DFT results

Task: estimate the r²SCAN result for HgTe6Zn5 (No. 8).
Answer: m_e* 0.09 m_0

Task: estimate the GGA-PBE result for MgZnO2 (P3m1) (P3m1 order with 33% unlike pairs).
Answer: formation energy -2.05 eV atom⁻¹

Q: What does GGA-PBEsol give for KO6ScZr2 (No. 38)?
A: The formation energy is -3.13 eV atom⁻¹.

Q: What does GGA-PBE give for AlAsLaP (No. 25) (same cell size and shape as InAlPAs)?
A: The computed min. direct gap is 0.333 eV.

Task: estimate the r²SCAN result for ReS4Ti (No. 187) (same cell size and shape as TiReSe4).
Answer: density of states N(E) averaged over approximately E_F ± 0.2 eV 0.514 states/eV per atom, spin polarisation near the Fermi level 38.82 % and maximum spin magnetic moment on a single atom 0.210 μ_B

Task: estimate the GGA-PBEsol result for Zr2HfTiO8 (Immm) (+0.8% biaxial strain in the (001) plane).
Answer: mean atomic volume 12.2 A^3/atom

Q: What does GGA-PBE give for beta-pyrochlore CsO6Os2 (uniaxial ε_[001] = +3%, ε_⊥ = 0)?
A: The density of states N(E) averaged over approximately E_F ± 0.4 eV is 0.675 states/eV per atom, the elastic strain energy is 8.736 meV atom⁻¹ and the σ (uniaxial, tension positive) is 6.401 GPa.

Q: What does GFN1-xTB (tight binding) give for MoSSe (No. 186) (-0.8% [1-100] uniaxial strain) (remark: doubtful: it relaxed to a cell whose proportions differ from the given one's by over 8%)?
A: The mean atomic volume is 18.8 A^3/atom.

Q: What does GGA-PBEsol give for In4NPAs2 (I-4)?
A: The formation energy is -0.10 eV atom⁻¹.

Q: What does GGA-PBEsol give for layered Li2MnO3 (C2/m) (+1.5% uniaxial strain along [100]) (remark: not the ground state)?
A: The maximum first-shell bond length around oxygen is 2.177 Å and the mean transverse normal strain is -0.276 %.

Task: estimate the AM05 result for AgCs2S4Ta (No. 70) (+1.5% [100] uniaxial strain).
Answer: orientationally averaged effective hole mass (harmonic average) 1.657 m_0, elastic strain energy 1.185 meV atom⁻¹ and σ (uniaxial, tension positive) 0.762 GPa

Q: What does GW (G₀W₀@PBE) give for CO2 (carbon dioxide) (No. 15)?
A: The computed VBM–CBM gap is 9.90 eV.

Task: estimate the GGA-PBE result for a sheet of WMoSe4 (+2.25% uniaxial strain in its plane, at right angles to a shortest lattice vector).
Answer: transverse in-plane strain ε_trans -0.431 %

Q: What does PBE+D3(BJ) give for HfVS4 (P-3m1)?
A: The density of states N(E) averaged over approximately E_F ± 0.4 eV is 0.396 states/eV per atom, the spin polarisation near the Fermi level is 69.81 % and the maximum spin magnetic moment on a single atom is 1.102 μ_B.

As measured, KTaO3 (perovskite, Pm-3m) has a formation enthalpy of -1408 kJ/mol (powder, calorimetry).
Q: What does MACE-MPA-0 (machine-learned potential) give for KTaO3 (potassium metatantalate) (No. 62) (remark: doubtful)?
A: The formation energy is -2.59 eV atom⁻¹.

Task: estimate the MACE-MPA-0 (machine-learned potential) result for SnSiC2 (P3m1) (-0.75% biaxial strain in the (0001) plane).
Answer: elastic strain energy 1.564 meV atom⁻¹ and average in-plane stress (tensile positive) -2.465 GPa

Task: estimate the MACE-MPA-0 (machine-learned potential) result for In5AlPSb5 (Cm) (+1% uniaxial strain along [100]).
Answer: mean atomic volume 33.3 A^3/atom

Experiment gives unstrained O8Rb3Ta (I-42m) a volume of 16.76 Å³/atom (diffraction).
Q: What does PET-MAD-S 1.6 (machine-learned potential) give for O8Rb3Ta (No. 121) (+2.4% [100] uniaxial strain)?
A: The mean atomic volume is 16.9 A^3/atom.

Task: estimate the GGA-PBE result for TaNbC2 (P-3m1).
Answer: ρ 11.00 g/cm3, average distance from each atom to its closest neighbor 2.237 Å, a 3.169 Å and lattice parameter c 15.52 Å

Task: estimate the DFT-LDA result for Al2B2N3Sb (No. 38) (under 6 GPa pressure).
Answer: mean atomic volume 12.8 A^3/atom

Q: What does GGA-PBEsol give for Al2GaIn4P7 (No. 160) (under 0.5 GPa pressure)?
A: The relative volume change is -0.663 %.

Measurements on Al0.5In0.5N (alloy, wurtzite, P63mc) find an optical gap of 2.56 eV (film, sputtered on sapphire, degenerate n-type 10^20-10^21 cm-3, Burstein-Moss shifted).
Task: estimate the GW (G₀W₀@PBE) result for InAlN2 (P3m1).
Answer: computed min. direct gap 1.899 eV

Task: estimate the GGA-PBE result for Ag6CuLiO4 (No. 5) (biaxially strained by +2% in the (010) plane, cell otherwise fixed) (remark: doubtful: the cells may differ in a second way, such as a distortion that only some of them made, so their differences needn't come from the stated change).
Answer: elastic strain energy 4.900 meV atom⁻¹ and average in-plane stress (tensile positive) 3.109 GPa

Task: estimate the r²SCAN result for Al4CuPt (No. 65) (under 3 GPa pressure).
Answer: a 5.680 Å, b 8.308 Å, lattice parameter c 4.152 Å, ρ 6.214 g/cm3, average distance from each atom to its closest neighbor 2.502 Å and shortest center-to-vertex distance in the Pt coordination polyhedron 2.516 Å

In experiments on CaCd2P2 (P-3m1), the band gap is 1.58 eV (powder, photoluminescence).
Q: What does HSE give for CaCd2P2 (No. 164)?
A: The computed min. direct gap is 1.658 eV.

Q: What does GGA-PBE give for Ba2O9SrZr3 (No. 164)?
A: The formation energy is -3.29 eV atom⁻¹.

Task: estimate the SevenNet-0 (machine-learned potential) result for O6Pb2SnTi (No. 123) (remark: without LO-TO splitting).
Answer: highest phonon wavenumber at q = 0 (without LO–TO splitting) 715 cm⁻¹

In the lab, GeO2 (P42/mnm) shows a volume of 9.23 Å³/atom (diffraction).
Q: What does PET-MAD-S 1.6 (machine-learned potential) give for α-PbO2-type germanium(IV) oxide?
A: The mean atomic volume is 9.1 A^3/atom.

Q: What does r²SCAN give for LiAgCl2 (R-3m) (-3% uniaxial strain along [0001])?
A: The orientationally averaged effective hole mass (harmonic average) is 1.087 m_0, the elastic strain energy is 2.065 meV atom⁻¹ and the σ (uniaxial, tension positive) is -1.111 GPa.

Task: estimate the GGA-PBEsol result for β-trisilicon tetranitride (No. 176) (under biaxial strain of +2.4% in the (0001) plane).
Answer: elastic strain energy 20.00 meV atom⁻¹ and average in-plane stress (tensile positive) 12.56 GPa

Task: estimate the GGA-PBE result for Co2GeSi (No. 123).
Answer: formation energy -0.22 eV atom⁻¹

Task: estimate the r²SCAN result for AlNi2W (No. 225) (same cell size and shape as TiNi2Al).
Answer: net spin moment 0.00 μ_B/atom